First-principles data

| Crystal | Space group | System | Method | Remark | Result | experiment |
|---|---|---|---|---|---|---|
| Pb₂TiFeO₆ | P4/mmm | - | PET-OMat-S (machine-learned potential) | - | Voigt–Reuss–Hill shear modulus 72.74 GPa; Hill-averaged Young's modulus 186.9 GPa; elastic stiffness c11 232.1 GPa; elastic stiffness c12 106.6 GPa; elastic stiffness c13 109.0 GPa; elastic stiffness c33 194.3 GPa | - |
| SrZrO₃ | Imma | - | SevenNet-l3i5 (machine-learned potential) | - | formation energy from the elements -3.2 eV atom⁻¹ | SrZrO3 (Pnma): formation enthalpy = -1767.3 kJ/mol (298 K) |
| Sr₂RuNbO₆ | I4/m | (001) biaxial strain, ε∥ = -1.5%, ε⊥ = 0 | MACE-MPA-0 (machine-learned potential) | - | strain energy Es 6.177 meV atom⁻¹; avg. in-plane stress (+ = tension) -5.249 GPa | - |
| MnB₂ | P6/mmm | - | SevenNet-l3i5 (machine-learned potential) | - | V/N 7 Å3/atom | volume = 7.93 Å³/atom (diffraction) |
| Cs3ZnCl5 | I4/mcm | +1.5% uniaxial strain along [110] | DFT-PBEsol | - | electron effective mass 0.42 m₀ | - |
| Zn2As3I | C2/c | -1.5% uniaxial strain along [010] | DFT-PBE | - | strain energy Es 1.167 meV atom⁻¹; σ (uniaxial, tension positive) -0.959 GPa | - |
| SrZnSn₂O₆ | R3 | - | DFT-PBEsol | - | electron effective mass 0.23 m₀ | - |
| Cu₂SnO₄ | Fd3̄m | - | DFT (r2SCAN) | - | V/N 11 Å3/atom | - |
| zinc-blende AlAs | F-43m | - | DFT-PBE | - | V/N 24 Å3/atom | volume = 22.67 Å³/atom (diffraction) |
| Al₂BN₃ | P6₃mc | 12 GPa | HSE06@PBE | - | calculated Eg 5.8 eV | - |
| Ga₅AlP₅Sb | P3m1 | - | DFT (r2SCAN) | without LO-TO splitting | top zone-centre optical mode 447 cm⁻¹ | - |
| Ge₂InSbTe₅ | P3m1 | [112̄0] axis strained uniaxially by +0.5% | rev-vdW-DF2 | - | average lateral strain -0.180 % | - |
| In2ScAlN4 | I-4 | - | DFT (r2SCAN) | - | V/N 14 Å3/atom | - |
| Bi₃SbTe₆ | - | free-standing 2D crystal, ε_biax = +3.2% in plane | MS2 | - | calculated Eg 0.6 eV | - |
| LiAuCu | Imma | - | LAK | - | density of states within about 0.2 eV of the Fermi energy 0.275 states/eV per atom | - |
| NbSnS₄ | P2/m | [010] axis strained uniaxially by -2.25% | optB88-vdW | - | calculated Eg 0.0 eV | - |
| ordered MoSe₁.₂₅Te₀.₇₅ | Pm | -1% (001) biaxial strain | PBE+D3(BJ) | - | V/N 21 Å3/atom | - |
| Ta2O5 | Cmmm | +3% uniaxial strain along [001] | HSE06@PBE | - | calculated Eg 3.8 eV | unstrained Ta2O5 (phase not stated): band gap = 4.0 eV (approximate) |
| ordered HgSe₀.₅Te₀.₅ | P3m1 | - | AM05 | - | calculated Eg 0.0 eV | - |
| BiMn2SbO6 | R3 | - | DFT (LDA) | - | magnetic moment 0.8 μ_B/atom | - |
| ordered In₀.₅Ga₀.₅P | Cm | 1 GPa | DFT-PBEsol | - | calculated direct band gap 1.088 eV | In0.5Ga0.5P (alloy, F-43m) at ambient pressure: band gap = 1.85 eV (direct) |
| HfNb2N3 | I4/mmm | +0.5% biaxial strain in the (110) plane | DFT (r2SCAN) | - | unit cell dimension a 3.143 Å; c-axis lattice parameter 13.64 Å; density 10.01 g/cm^3; nearest-neighbor distance averaged over all atoms 2.189 Å; minimum first-shell coordination distance d_min of N 2.169 Å; maximum first-shell N–neighbour separation r_max 2.448 Å | - |
| ordered Hf₀.₂₅Zr₀.₇₅O₂ | C2/c | - | DFT-PBE | - | formation energy from the elements -3.4 eV atom⁻¹ | - |
| Co₃In₄Ga₃ | Im3̄m | - | DFT-PBE | - | V/N 18 Å3/atom | - |
| zinc-blende GaN | F4̄3m | - | DFT-PBEsol | without LO-TO splitting | top zone-centre optical mode 537 cm⁻¹ | highest zone-centre phonon = 552 cm⁻¹ |
| MgZnO2 | P-4m2 | +1% biaxial strain in the (001) plane | DFT-PBE | - | strain energy Es 0.778 meV atom⁻¹; avg. in-plane stress (+ = tension) 0.953 GPa | - |
| YInAlN3 | C2/m | - | DFT-PBEsol | - | density 6.456 g/cm^3; nearest-neighbor distance averaged over all atoms 2.198 Å; unit cell dimension a 16.77 Å; length of lattice vector b 3.251 Å; c-axis lattice parameter 5.437 Å; cell angle beta (conventional cell) 108.9 ° | - |
| MnSiN₂ | Pna2₁ | -1% (010) biaxial strain | DFT (r2SCAN) | - | calculated direct band gap 2.640 eV | - |
| Co₃Pd₂Ni₃ | Pm | +2% (001) biaxial strain | DFT-PBE | - | unit cell dimension a 4.576 Å; length of lattice vector b 2.654 Å; c-axis lattice parameter 8.225 Å; density 9.405 g/cm^3; nearest-neighbor distance averaged over all atoms 2.498 Å; minimum first-shell coordination distance d_min of Ni 2.449 Å | - |
| HfV4Si3 | I4/mcm | - | DFT (r2SCAN) | - | formation energy from the elements -0.5 eV atom⁻¹ | - |
| NbN | Fm-3m | - | DFT-PBE | - | average electron speed at the Fermi level 8.937 10⁵ m/s | - |
| CoSi | Fm3̄m | - | DFT-PBE | - | formation energy from the elements 0.2 eV atom⁻¹ | CoSi (P213): formation enthalpy = -100.4 kJ/mol (298 K) |